Computed values

r²SCAN gives ordered Mg$_{0.25}$Cd$_{0.25}$Zn$_{0.5}$S in #8 a heat of formation of -1.08 eV per atom.
PBEsol predicts that Ca2SbCl in P3m1 has a heat of formation of -1.50 eV per atom.
r²SCAN predicts that HfW$_2$MoN$_4$ in #6 has a heat of formation of -0.71 eV per atom.
PBE gives ZrTi3S8 in Cmmm a heat of formation of -1.24 eV per atom.
PBEsol predicts that CdHg2Te3 in Imm2 has a heat of formation of -0.22 eV per atom.
r²SCAN gives Zr$_2$TaNb$_2$N$_5$ in #44 a heat of formation of -1.46 eV per atom.
PBEsol predicts that ordered Si$_{1.5}$Ge$_{0.5}$As$_2$O in #1 has a heat of formation of -0.62 eV per atom.
PBEsol predicts that KNdTe$_2$ in #166 has a heat of formation of -1.33 eV per atom.
vdW-DF-cx gives strontium disilicide in #164 (remark: doubtful: it includes the strain energy of another functional's geometry) a heat of formation of -0.49 eV per atom. Measurements on SrSi2 (I41/amd) find a formation enthalpy of -0.4177 eV/atom (298 K, Knudsen effusion mass spectrometry and weight loss).
PBE+D3(BJ) predicts that ZrSnSe$_4$ in #10 has a heat of formation of -0.79 eV per atom.
PBEsol predicts that an ultrathin sheet of ordered PtPdSe$_2$Te$_{1.5}$S$_{0.5}$ (remark: doubtful: it includes the strain energy of another functional's geometry) has a heat of formation of -0.19 eV per atom.
PBEsol gives Y$_3$CdAlS$_7$ in #173 a heat of formation of -1.64 eV per atom.